Calculated properties

CsKSb₂SSe₃ (P1, no. 1) (-1.5% (001) biaxial strain) was studied in DFT (PBEsol), where its atomic volume equals 34.6 Å³ per atom.

Within AM05, BaAg2HfSe2S2 (C2) is found to have an atomic volume of 26.0 Å³ per atom.

NbTiSiGe₃ (C2, no. 5) was studied in PET-OMAD-S (machine-learned potential), where its atomic volume equals 15.3 Å³ per atom.

Within optB88-vdW, the lithium zinc aluminum oxide LiZn₂AlO₄ (I4̄2m, no. 121) is found to have an atomic volume of 11.3 Å³ per atom.

Within PET-OMat-S (machine-learned potential), Ag2CuSn (Imm2) is found to have an atomic volume of 17.9 Å³ per atom.

Within DFT (r2SCAN), Sr2Au4ZnGaIn2 (C222) is found to have an atomic volume of 23.2 Å³ per atom.

MgCd₂SeTe₂ (Cm, no. 8) (P = 2 GPa) was studied in DFT (PBEsol), where its atomic volume equals 30.4 Å³ per atom.

Cs₃OI (Pm3̄m, no. 221) was studied in PBEsol+D4, where its atomic volume equals 37.9 Å³ per atom.

Within PET-OMat-S (machine-learned potential), MgYNi2Si2 (P-3m1) is found to have an atomic volume of 15.8 Å³ per atom.

Within EAM (force field), W3Ta (P4/mmm) is found to have an atomic volume of 16.3 Å³ per atom.

Within PBEsol+D3, rock-salt cadmium(II) sulfide is found to have an atomic volume of 19.4 Å³ per atom. As measured, CdS (F-43m) has a volume of 24.81 Å³/atom (diffraction).

Within MACE-MPA-0 (machine-learned potential), BaPt2Zn2 (I4/mmm) (at 3 GPa) is found to have an atomic volume of 20.8 Å³ per atom.

GaBP₂ (P3m1, no. 156) (+0.8% (101̄0) biaxial strain) was studied in PET-OMAD-S (machine-learned potential), where its atomic volume equals 15.7 Å³ per atom.

Within MACE-MPA-0 (machine-learned potential), rhombohedral β-CuCNS (+1% [112̄0] uniaxial strain) is found to have an atomic volume of 18.0 Å³ per atom. In the lab, unstrained CuCNS (Pbca) shows a volume of 16.53 Å³/atom (diffraction).

intermetallic W₂Cu (P3̄m1, no. 164) was studied in DFT (PBEsol), where its atomic volume equals 14.5 Å³ per atom.

Within HISS+SOC, the lithium strontium antimonide LiSrSb (P4/nmm, no. 129) is found to have an atomic volume of 27.7 Å³ per atom. When LiSrSb (Pnma) is measured, the volume is 27.29 Å³/atom (diffraction).

SrAu₂SiS₃Se (P1, no. 1) was studied in DFT (r2SCAN), where its atomic volume equals 24.8 Å³ per atom.

Ga₂Al₂N₃P (P3m1, no. 156) was studied in vdW-DF2, where its atomic volume equals 13.8 Å³ per atom.

intermetallic CaLaRhNi (Amm2, no. 38) was studied in DFT (r2SCAN), where its atomic volume equals 22.7 Å³ per atom.

Within HISS, Nb3Co2Cu (P-3m1) (-2% uniaxial strain along [11-20]) is found to have an atomic volume of 13.8 Å³ per atom.

LuInB2O6 (R-3) was studied in DFT (PBEsol), where its atomic volume equals 10.8 Å³ per atom.

Within DFT (r2SCAN), NiCuTe (F-43m) (at 15 GPa) is found to have an atomic volume of 14.9 Å³ per atom.

Within PBEsol+SOC, AlB2-type scandium diboride is found to have an atomic volume of 9.9 Å³ per atom. When ScB2 (P6/mmm) is measured, the volume is 10.08 Å³/atom (diffraction).

HfZrS₃Te (P3m1, no. 156) (+1.5% (0001) biaxial strain) was studied in rVV10, where its atomic volume equals 25.4 Å³ per atom.

Within rVV10, the zirconium niobium telluride Zr₂NbTe₂ (I4/mmm, no. 139) is found to have an atomic volume of 25.3 Å³ per atom.

Within vdW-DF2, KSnClI₂ (P2₁/m, no. 11) is found to have an atomic volume of 39.9 Å³ per atom.

Within r²SCAN+SOC, Ge₂Sn₅C (Amm2, no. 38) is found to have an atomic volume of 27.3 Å³ per atom.

Within DFT (LDA), AlCu (P6/mmm) (+2.4% uniaxial strain along [1-100]) is found to have an atomic volume of 14.6 Å³ per atom. In the lab, unstrained AlCu (C2/m) shows a volume of 14.03 Å³/atom (diffraction).

RhNiCu (P4mm) was studied in HISS (remark: doubtful), where its atomic volume equals 12.8 Å³ per atom.

Within r²SCAN+D3(BJ)-ATM+SOC, monoclinic Ba₂BiSbO₆ (+3% [100] uniaxial strain) is found to have an atomic volume of 15.8 Å³ per atom. In experiments on unstrained Ba2BiSbO6 (C2/m), the volume is 15.54 Å³/atom (diffraction).

Within DFT (r2SCAN), SnGe₂C₅ (R3m, no. 160) is found to have an atomic volume of 11.7 Å³ per atom.

Within DFT (PBEsol), the palladium silver carbide PdAgC₂ (P6₃/mmc, no. 194) is found to have an atomic volume of 12.3 Å³ per atom.